DFT results

At the DFT (PBE) level, a (10-10)-oriented surface of trigonal ordered W₀.₅Mo₀.₅N (P-3m1) (film 4.9 angstroms in thickness) shows an electron work function of 4.7 eV.

According to DFT (PBEsol), the (100) surface of In5P4Sb (I-4m2) (6.4 Å film) (remark: doubtful) has an electron work function of 4.7 eV.

At the DFT (PBE) level, a (100)-oriented surface of orthorhombic ordered Zr₀.₅Ti₀.₅Si (Pmn2₁) (film 5.6 angstroms in thickness) shows an electron work function of 3.9 eV.

At the DFT (PBE) level, a (100)-oriented surface of tetragonal NbCrN (P4/nmm) (film 7.6 angstroms in thickness) (remark: doubtful) shows an electron work function of 4.0 eV.

At the revPBE level, a (11-20)-oriented surface of rhombohedral RuCuAl₄ (R-3m) (film 8.2 angstroms in thickness) shows an electron work function of 4.1 eV.

According to DFT (r2SCAN), an isolated sheet of 2H graphite (C) (2-layer-thick film) (remark: doubtful) has an electron work function of 4.3 eV. In experiments on C (graphene monolayer, P63/mmc), the work function is 4.4 eV (monolayer, UPS).

At the DFT-LDA level, a (101)-oriented surface of L10 NiCu (film 6.0 angstroms in thickness) shows an electron work function of 5.4 eV.

At the DFT (r2SCAN) level, a (11-20)-oriented surface of hexagonal ordered Hf₀.₅Zr₀.₅N (P-6m2) (film 6.3 angstroms in thickness) shows an electron work function of 3.9 eV.

At the DFT (r2SCAN) level, a (001)-oriented slab of NiSi (thickness ~11 Å, Pt replacing the outermost Ni atoms) shows an electron work function of 4.6 eV.

At the DFT (r2SCAN) level, a (100)-oriented surface of orthorhombic ordered Ta₀.₂₅Nb₀.₇₅S₂ (Cmmm) (film 12.7 angstroms in thickness) shows an electron work function of 5.1 eV.

At the DFT (PBEsol) level, the (10-10) surface of TiNiGa (P-62m) (17.4 Å film) shows an electron work function of 4.3 eV.

According to DFT (PBEsol), a (0001)-oriented slab of Ag (thickness ~7 Å, Cu replacing the outermost Ag atoms) has an electron work function of 4.6 eV.

According to DFT (PBE), a (110) film of MnRh (about 8 Å thick) has an electron work function of 4.6 eV.

According to DFT-LDA, a (0001)-oriented surface of hexagonal Ti₃AgS₃ (P6₃/mmc) (film 8.9 angstroms in thickness) has an electron work function of 4.1 eV.

According to DFT (PBE), a (010)-oriented surface of monoclinic IrPtSi₂ (P2₁/m) (film 7.1 angstroms in thickness) has an electron work function of 4.8 eV.

At the DFT-LDA level, an isolated sheet of monoclinic MoReSe₄ (Cm) (1 monolayer) shows an electron work function of 4.5 eV.

According to DFT (r2SCAN), an isolated sheet of W₂MoReSe₇S (remark: doubtful) has an electron work function of 3.8 eV.

At the DFT (PBE) level, a (110)-oriented surface of orthorhombic AuIn₄ (Ccce) (film 5.7 angstroms in thickness) shows an electron work function of 4.0 eV.

According to DFT (PBE), a (110)-oriented surface of monoclinic WAs₂ (C2/m) (film 6.2 angstroms in thickness) has an electron work function of 4.7 eV.

At the DFT-LDA level, an isolated sheet of TaS₂ shows an electron work function of 6.1 eV.

According to DFT (PBEsol), an isolated sheet of monoclinic InGaNSb (Cm) (2-layer-thick film) (remark: doubtful) has an electron work function of 4.6 eV.

According to DFT (PBE), a (010)-oriented surface of monoclinic Ag₂CuSn (P2₁/m) (film 7.0 angstroms in thickness) has an electron work function of 4.4 eV.

According to PBEsol+D3, a (100)-oriented surface of orthorhombic Ag₃Sb (Pmmn) (film 4.9 angstroms in thickness) has an electron work function of 4.4 eV.

At the DFT-LDA level, a sheet of HfZrTa2Se8 shows an electron work function of 5.1 eV.

At the DFT (PBE) level, a (10-10)-oriented surface of trigonal Mg₂CdO₃ (P-3m1) (film 8.1 angstroms in thickness) shows an electron work function of 3.7 eV.

According to DFT (r2SCAN), a (001) film of WMo2 (about 13 Å thick ({110} on the underlying cubic axes)) has an electron work function of 4.6 eV.

At the DFT (r2SCAN) level, a (110)-oriented surface of cubic Na₂CdSi (F-43m) (film 7.4 angstroms in thickness) shows an electron work function of 2.4 eV.

At the LAK level, substitutional antimony on the sulfur site in a sheet of MoS₂ (doped with 12.5% antimony) (remark: doubtful) shows an electron work function of 5.2 eV.

At the r2SCAN+rVV10 level, the (110) surface of NaBi (P4/mmm) (7.2 Å film) shows an electron work function of 3.9 eV.

At the DFT (PBEsol) level, a (110)-oriented surface of cubic MnS (Fm-3m) (film 8.5 angstroms in thickness) shows an electron work function of 4.0 eV.

According to DFT (PBE), the (11-20) surface of Si2CGe (P3m1) (5.2 Å film) has an electron work function of 4.9 eV.

At the DFT-LDA level, a (11-20)-oriented surface of rhombohedral ThPb (R-3m) (film 8.7 angstroms in thickness) shows an electron work function of 3.5 eV.